{"formula": "Ag3Au5S4", "sg": "P1", "xc": "r2SCAN+rVV10", "volume [Å³/atom]": 19.7}
{"formula": "tetragonal EuHI", "sg": "#129", "xc": "r2SCAN+rVV10", "volume [Å³/atom]": 24.6}
{"formula": "hexagonal TcWK₂O₆", "sg": "#187", "xc": "r2SCAN meta-GGA", "volume [Å³/atom]": 13.6}
{"formula": "VReO4", "sg": "C2/m", "xc": "r2SCAN meta-GGA", "volume [Å³/atom]": 10.3}
{"formula": "HfTiO4", "sg": "I41/a", "xc": "DFT (PBE)", "volume [Å³/atom]": 10.9}
{"formula": "hexagonal AcLuCl₆", "sg": "#174", "xc": "r2SCAN+rVV10", "volume [Å³/atom]": 25.5}
{"formula": "Ti2Be2Al", "sg": "P4/mbm", "xc": "DFT (PBE)", "volume [Å³/atom]": 13.1}
{"formula": "tetragonal Sn₄PdCs₄", "sg": "#86", "xc": "r2SCAN meta-GGA", "volume [Å³/atom]": 44.1}
{"formula": "tetragonal mercurous sulfate", "sg": "#119", "xc": "r2SCAN meta-GGA", "volume [Å³/atom]": 18.5, "measured": "Hg2SO4 (P2/c): volume 16.59 Å³/atom (295 K, diffraction)"}
{"formula": "rhombohedral Cr₂Si₄O₁₁", "sg": "#146", "xc": "r2SCAN+U", "volume [Å³/atom]": 12.9}
{"formula": "cubic lithium fluoride", "sg": "#223", "xc": "r2SCAN meta-GGA", "volume [Å³/atom]": 12.2, "measured": "LiF (Fm-3m): volume 8.17 Å³/atom (diffraction)"}
{"formula": "K2TiTeO6", "sg": "Fm-3m", "xc": "DFT (PBE)", "volume [Å³/atom]": 12.4}
{"formula": "3C-silicon carbide", "xc": "r2SCAN meta-GGA", "volume [Å³/atom]": 10.3, "measured": "volume 10.35 Å³/atom (diffraction)"}
{"formula": "tetragonal ZnBaPF", "sg": "#129", "xc": "r2SCAN meta-GGA", "volume [Å³/atom]": 20.4, "measured": "volume 20.42 Å³/atom (293 K, diffraction)"}
{"formula": "NaPd2O3", "sg": "R-3m", "xc": "HSE06+D3", "volume [Å³/atom]": 13.9}
{"formula": "Cs2NiO2", "sg": "Immm", "case": "no spin", "xc": "r2SCAN+rVV10", "volume [Å³/atom]": 18.6}
{"formula": "orthorhombic Li₂BC₅", "sg": "#63", "xc": "DFT (PBE)", "volume [Å³/atom]": 7.8}
{"formula": "triclinic MnNaB₂O₅", "sg": "#2", "xc": "r2SCAN+U", "volume [Å³/atom]": 10.5}
{"formula": "hexagonal GaAsO₃", "sg": "#182", "xc": "r2SCAN+rVV10", "volume [Å³/atom]": 13.1}
{"formula": "cubic Al₃Na₄I₁₃", "sg": "#215", "xc": "DFT (PBE)", "volume [Å³/atom]": 97.3}
{"formula": "triclinic As₂Cl₆O", "sg": "#2", "xc": "PBE+D3", "volume [Å³/atom]": 27.0}
{"formula": "monoclinic CoSeCl", "sg": "#12", "xc": "r2SCAN+rVV10", "volume [Å³/atom]": 18.8}
{"formula": "rhombohedral LaTlO₂", "sg": "#166", "xc": "r2SCAN+rVV10", "volume [Å³/atom]": 19.0}
{"formula": "hexagonal TlGdLi", "sg": "#194", "xc": "DFT (PBE)", "volume [Å³/atom]": 24.7}
{"formula": "orthorhombic NbScGe", "sg": "#62", "xc": "r2SCAN meta-GGA", "volume [Å³/atom]": 18.9}
{"formula": "L21 InAg₂Tm", "xc": "r2SCAN meta-GGA", "volume [Å³/atom]": 20.4, "measured": "volume 20.24 Å³/atom (diffraction)"}
{"formula": "CsMn2F6", "sg": "Fd-3m", "xc": "r2SCAN meta-GGA", "volume [Å³/atom]": 16.4}
{"formula": "LaIr2GaSn", "sg": "P4/nmm", "xc": "r2SCAN meta-GGA", "volume [Å³/atom]": 20.3}
{"formula": "orthorhombic Mn₂CdSrO₆", "sg": "#31", "xc": "r2SCAN+U", "volume [Å³/atom]": 10.7}
{"formula": "orthorhombic ZrAg₂Cs₂Te₄", "sg": "#21", "xc": "r2SCAN+rVV10", "volume [Å³/atom]": 36.2, "measured": "volume 35.74 Å³/atom (diffraction)"}
{"formula": "monoclinic LuNa₃Br₆", "sg": "#14", "xc": "r2SCAN+rVV10", "volume [Å³/atom]": 28.0}
{"formula": "tetragonal InCd₂CuSe₄", "sg": "#121", "xc": "r2SCAN meta-GGA", "volume [Å³/atom]": 26.6}